ZrAuZn2 (space group F-43m) was studied in DFT-HSE06, where its calculated band gap equals 0.0 eV.
orthorhombic WNb2Mo3 (space group Amm2, No. 38) was studied in DFT-HSE06, where its calculated band gap equals 0.0 eV.
hexagonal Ta2VN3 (space group P-62c, No. 190) was studied in HSE03+SOC, where its calculated band gap equals 0.0 eV.
cubic CdRhNiIn (space group F-43m, No. 216) was studied in r²SCAN+rVV10, where its calculated band gap equals 0.0 eV.
Within DFT-HSE06, cubic RhCuAs (space group F-43m, No. 216) is found to have a calculated band gap of 0.0 eV.
When GaAs0.25Sb0.75 (alloy, F-43m) is measured, the band gap is 0.68 eV (polycrystal, 300 K, optical). Ga4AsSb3 (space group I-42m) was studied in DFT-HSE06, where its calculated band gap equals 0.7 eV.
Experimentally, SrCuSeF (P4/nmm) has a band gap of 2.8 eV (film, UV-vis-NIR optical transmission). Within MS-B86bl, tetragonal SrCuSeF (space group P4/nmm, No. 129) is found to have a calculated band gap of 1.5 eV.
Within r²SCAN+rVV10, rhombohedral H6O2ICl (space group R3m, No. 160) ((0001) plane strained biaxially by -3%, remaining dimensions unchanged) is found to have a calculated band gap of 5.2 eV.
rhombohedral NaN3 was studied in DFT-HSE06, where its calculated band gap equals 5.5 eV.
Within HSEsol, BaMgAl (space group I4/mmm) (-1% uniaxial strain along [110]) is found to have a calculated band gap of 0.0 eV.
Within GLLB-SC, ScAlN2 (space group P4/mmm) (at 2 GPa) is found to have a calculated band gap of 2.3 eV.
Within DFT-r2SCAN, CaLa7Zn2 (space group Amm2) is found to have a calculated band gap of 0.0 eV.
tetragonal Fe2CrCSn (space group P4/mmm, No. 123) (under uniaxial strain of -1.5% in the [001] direction) was studied in DFT-HSE06, where its calculated band gap equals 0.0 eV.
rhombohedral NaHSe (space group R3m, No. 160) was studied in r²SCANh, where its calculated band gap equals 3.8 eV.
tetragonal HfSb2 (space group P4/nmm, No. 129) (applied [110]–[001] shear of +2.25%) was studied in rMS-RPBEl, where its calculated band gap equals 0.0 eV.
Within AM05, tetragonal Sr4PBiO (space group I4mm, No. 107) is found to have a calculated band gap of 1.0 eV.